Computed values

Formula, Space group, Case, observed, Functional, Result
tetragonal CaSnGe2Se4, P-4m2, -, -, HSE06 with spin-orbit coupling, "Eg (HSE06+SOC) 0.11 eV; E_inv (HSE06, negative for inverted bands) 0.11 eV; HSE06 topological band gap 0.00 eV"
monoclinic cesium indium arsenide Cs3In2As3, C2/m, temperature: 300, -, r2SCAN+rVV10, lattice thermal conductivity along [001] at 300 K obtained by solving the BTE with r2SCAN force constants 0.31 W m-1 K-1
CsBi(CO3)2, C2/c, -, -, HSE06 with spin-orbit coupling, CB-edge spin splitting Δc from HSE06 0.000 meV; energy gap Eg from the HSE06 hybrid functional with spin–orbit interaction 4.68 eV; HSE06 spin-splitting energy ΔE at the VBM 0.000 meV; HSE06 linear spin-splitting constant α_VBM 0.00 eV Å; CBM k-linear spin-splitting strength (HSE06+SOC) 0.00 eV Å; HSE06+SOC band gap indirectness (E_dir − Eg) 0.01 eV
K3Sr2P, P4/nmm, -, -, DFT (r2SCAN), density 1.72 g/cc; formation energy ΔEcp relative to the most competing phases 139 meV per atom; cohesive energy 1.98 eV atom⁻¹; N(EF) 0.45 per eV per atom
Ba2C12HF, P3m1, -, -, DFT (r2SCAN), bulk modulus B0 111 GPa
CaGe5(P2Se6)3, Pc, -, -, hybrid DFT (HSE06), computed band gap including spin-orbit coupling 2.26 eV
Ti3Si, P63/mmc, (0001) surface, -, DFT (r2SCAN), specific surface energy 2.07 J m⁻²
monoclinic La3BiMgSi3O13, P21, temperature: 300, -, "Boltzmann equation in PET-MAD, on a structure that the potential relaxed and DFT didn't", "mean lattice thermal conductivity κL at 300 K (BTE, machine learning potential) 1.12 W m-1 K-1; lattice thermal conductivity along the most conductive direction at 300 K from the Boltzmann transport equation with a machine-learned potential 1.18 W m-1 K-1; smallest eigenvalue of κ_lat (ML potential, phonon BTE, T = 300 K) 1.04 W m-1 K-1; lattice thermal conductivity anisotropy ratio κ_max/κ_min at 300 K (BTE, machine-learned potential) 1.13; isotopically pure mean κL at 300 K (MLIP, BTE) 1.13 W m-1 K-1; MLIP-BTE average phonon linewidth normalized by frequency at 300 K 4.79 %"
hexagonal beryllium nitride, -, -, "density = 2.71 g/cm³ (β, hexagonal, theoretical density)", r2SCAN+rVV10, density 2.71 g/cc; formation energy ΔEcp relative to the most competing phases 31 meV per atom; cohesive energy 5.48 eV atom⁻¹
monoclinic lithium beryllium aluminum sulfide LiBe2AlS4, Pc, -, -, DFT (r2SCAN), bulk modulus B0 73 GPa
monoclinic strontium vanadium oxide SrV2O4, P21/c, -, -, r2SCAN+U, density 5.32 g/cc; formation energy ΔEcp relative to the most competing phases 10 meV per atom
MgMo5O8, P21/c, -, -, hybrid DFT (HSE06), computed minimum direct energy gap 0.69 eV
orthorhombic sodium aluminum telluride NaAlTe3, Pnma, temperature: 300, -, "Boltzmann equation in PET-MAD, on a structure that the potential relaxed and DFT didn't", "mean lattice thermal conductivity κL at 300 K (BTE, machine learning potential) 0.84 W m-1 K-1; lattice thermal conductivity along the most conductive direction at 300 K from the Boltzmann transport equation with a machine-learned potential 1.08 W m-1 K-1; smallest eigenvalue of κ_lat (ML potential, phonon BTE, T = 300 K) 0.60 W m-1 K-1; lattice thermal conductivity anisotropy ratio κ_max/κ_min at 300 K (BTE, machine-learned potential) 1.82; isotopically pure mean κL at 300 K (MLIP, BTE) 0.84 W m-1 K-1; MLIP-BTE average phonon linewidth normalized by frequency at 300 K 4.52 %"
orthorhombic Na7Ca2Pd intermetallic, Cmcm, (010)-oriented surface, -, DFT (r2SCAN), specific surface energy 0.24 J m⁻²
trigonal silver copper scandium selenide AgCu2Sc3Se6(0001) surface, P31m, -, -, DFT (r2SCAN), specific surface energy 0.31 J m⁻²
PdIBr, R-3, -, -, DFT (r2SCAN), computed minimum direct energy gap 1.08 eV
monoclinic tantalum diantimonide, C2/m, -, -, DFT (r2SCAN), G 79 GPa; Young's modulus 190 GPa
hexagonal In2Ga2GeO5N2, P63mc, -, -, DFT (r2SCAN), net spin moment 0.00 μ_B/atom
tetragonal rhodium dioxide, I4/m, -, "RhO2 (P42/mnm): formation enthalpy = -245 kJ/mol (extrapolated from measurements at 850 to 1,050 K, at 298 K, from a solid-state electrochemical cell's emf)", DFT-PBEsol, ΔHf -0.80 eV atom⁻¹
orthorhombic ZnTeO4, Cmmm, temperature: 300, -, "Boltzmann equation in PET-MAD, on a structure that the potential relaxed and DFT didn't", "mean lattice thermal conductivity κL at 300 K (BTE, machine learning potential) 15.64 W m-1 K-1; lattice thermal conductivity along the most conductive direction at 300 K from the Boltzmann transport equation with a machine-learned potential 26.09 W m-1 K-1; smallest eigenvalue of κ_lat (ML potential, phonon BTE, T = 300 K) 5.27 W m-1 K-1; lattice thermal conductivity anisotropy ratio κ_max/κ_min at 300 K (BTE, machine-learned potential) 4.95; isotopically pure mean κL at 300 K (MLIP, BTE) 16.04 W m-1 K-1; MLIP-BTE average phonon linewidth normalized by frequency at 300 K 1.87 %"
rhombohedral Sc2CSe, R-3m, -, -, "Meep, on r2SCAN", WGP extinction ratio at 365 nm 20.7 dB; transmittance of the wire-grid polariser at a wavelength of 365 nm 69 %
orthorhombic strontium gallium bismuth antimonide Sr11GaBi6Sb3, Iba2, temperature: 300, -, r2SCAN+rVV10, 4ph scattering rate Γ_4ph normalised by the total rate for heat-carrying modes at 300 K (BTE with r2SCAN force constants) 7.0 %; phonon MFP at 50% of cumulative κL at 300 K from the Boltzmann transport equation with r2SCAN 25.8 nm
BaCr5S8, C2/m, -, -, DFT (r2SCAN), absorption length at 30.4 nm (TDDFT) 90.6 nm; absorption length at 58.4 nm (TDDFT) 8.6 nm; 30.4 nm reflectivity calculated with time-dependent DFT 0.24 %; 58.4 nm reflectivity calculated with time-dependent DFT 22.3 %
tetragonal indium iridium sulfide InIrS3, I41/amd, -, -, hybrid DFT (HSE06), computed minimum direct energy gap 1.73 eV